Calculated properties

Ge3TiO8 [Cmmm] was studied in AM05+U (remark: doubtful: it relaxed to a cell whose proportions differ from the given one's by over 8%), where its reciprocal of the direction-averaged inverse hole effective mass equals 1.064 mₑ.
Cd4STe3 [Pmm2] was studied in PBEsol, where its E_f equals -0.42 eV atom⁻¹.
CoNiAl2 [P21] (-2% uniaxial strain along [100]) was studied in EAM (force field), where its average volume per atom equals 11.6 Å3/atom.
Within PET-OMAD-S (machine-learned potential), CdHgZnSe3 [Cm] is found to have a K0 of 55 GPa.
Within PBEsol, nickeline (NiAs) [P63/mmc] is found to have a DOS near EF (about ±0.2 eV) of 0.603 states/eV per atom.
Within PBEsol, La2Pt3Pd3 [P-4m2] is found to have an average volume per atom of 18.3 Å3/atom.
ordered Mo0.5W0.5SSe [P3m1] was studied in r2SCAN+rVV10, where its computed minimum direct band gap equals 1.563 eV. Experiment gives Mo0.5W0.5SSe (alloy, P63/mmc) an optical gap of 1.74 eV (nanostructure, UV-Vis absorbance).
AlBN2 [Amm2] was studied in r2SCAN, where its CBM effective mass equals 0.45 mₑ.
Within PBE, Zn2HfSiO6 [R3] is found to have a density of 6.976 g/cm3, a mean nearest-neighbour (NN) spacing of 1.884 Å, a lattice parameter a of 5.113 Å, a c-axis length of 13.67 Å and a mean bond length between the Si site and its 6 nearest neighbours of 1.828 Å.
Within PBE, alpha-Si3N4 [P31c] (+1% biaxial strain in the (0001) plane) (remark: doubtful) is found to have a reciprocal of the direction-averaged inverse hole effective mass of 1.371 mₑ.
Within PBEsol, NbW2Re [P4mm] is found to have an E_f of -0.09 eV atom⁻¹.
Within PBE, WSeTe [Pnma] (remark: doubtful: it includes the strain energy of another functional's geometry) is found to have an E − E(Pnnm ordering) of -0.223 meV per atom.